Computed values

compound & symmetry & case & method & remark & calculated bandgap energy [eV] & expt. \\
\hline
orthorhombic ordered SnCl1.5Br0.5 & Cmcm & - & hybrid DFT (HSE06) & - & 3.55 & - \\
GeF2 & P212121 & - & HISS & - & 5.79 & - \\
Ti4IrAu & P4/mmm & - & HISS & - & 0.00 & - \\
NaCl-type magnesium selenide & - & -3% equibiaxial strain in (001) & hybrid DFT (HSE06) & - & 2.51 & unstrained MgSe (zinc blende, F-43m): band gap 4.05 eV (300 K) \\
monoclinic PdPtAgS3 & C2/m & - & hybrid DFT (HSE06) & - & 1.13 & - \\
rhombohedral NaH3N3C3O3Cl & R3m & (0001) biaxial strain, ε_∥ = -2.25%, ε_⊥ = 0 & evGW@r²SCAN & doubtful: the step to a band edge, which was taken from another method's bands, may not hold here & 9.47 & - \\
trigonal Sc3GeTe2 & P-3m1 & - & hybrid DFT (HSE06) & - & 0.00 & - \\
Cu3Au-type TiPt3 & - & - & hybrid DFT (HSE06) & - & 0.00 & - \\
tetragonal SrAgSeCl & P4/nmm & - & hybrid DFT (HSE06) & - & 2.04 & - \\
monoclinic Ca5AsP7 & Cm & - & evGW0@r²SCAN & - & 2.13 & - \\
delta′-dititanium nitride & - & +2% equibiaxial strain in (001) & PBEsol+DMFT & - & 0.00 & - \\
AuAlSe2 & P42/m & on the lattice of AgAlSe2 & r²SCAN+D3(BJ) & - & 3.13 & - \\
trigonal ordered HgSe0.125Te0.875 & P3m1 & - & DFT-PBEsol & - & 0.00 & - \\
rhombohedral LaRuAs2 & R-3m & - & hybrid DFT (HSE06) & - & 0.00 & - \\
orthorhombic ordered WGe0.5Si1.5 & Amm2 & - & r²SCAN+rVV10 & - & 0.00 & - \\
tetragonal ScSnTe & P4/nmm & pressure: 4 GPa & PBEsol+SOC & - & 0.00 & - \\
cubic MoZn3 & Pm-3m & - & WC & - & 0.00 & - \\
Ta3NbHf2C6 & P3m1 & - & hybrid DFT (HSE06) & - & 0.00 & - \\
Ga2BNAs2 & Cm & - & DFT-PBEsol & - & 0.00 & - \\
trigonal RbLiGeF6 & P312 & - & DD-r²SCANH+SOC & - & 13.18 & - \\
tetragonal AuZn & P4/nmm & - & DFT (r2SCAN) & - & 0.00 & AuZn (CsCl type, Pm-3m): band gap 0 eV (a metal, no gap) \\
InAl2As2P & P3m1 & - & PBEsol0 & - & 2.24 & - \\
CuBC4N4 & P-43m & -0.8% biaxial strain in the (001) plane & evGW@r²SCAN & - & 6.32 & - \\
trigonal BaMgO2 & P3121 & - & hybrid DFT (HSE06) & - & 4.71 & - \\
monoclinic Pb4Se2STe & Cm & - & HISS+SOC & doubtful: the k-points may have missed a band edge, or a crossing of bands & 0.81 & - \\
rhombohedral SbGaF6 & R-3 & lattice fixed to that of SbAlF6 & hybrid DFT (HSE06) & - & 5.09 & - \\
monoclinic Li2TeI3Br3 & Cm & - & MVS & - & 2.70 & - \\
trigonal Cs2KBr3 & P-3m1 & - & evGW@r²SCAN & - & 7.70 & - \\
C38-type manganese aluminum germanide & - & -1% equibiaxial strain in (110) & hybrid DFT (HSE06) & - & 0.00 & unstrained MnAlGe (P4/nmm): band gap 0 eV (metallic, no gap) \\
tetragonal MgCd2ZnS4 & P-42m & lattice fixed to that of MgCd2ZnSe4 & mBJ & - & 2.88 & - \\
hexagonal LaAuAs & P63/mmc & - & optPBE-vdW & - & 0.00 & - \\
orthorhombic CdAlNO & Pmc21 & lattice fixed to that of ZnAlNO & MVS & - & 1.94 & - \\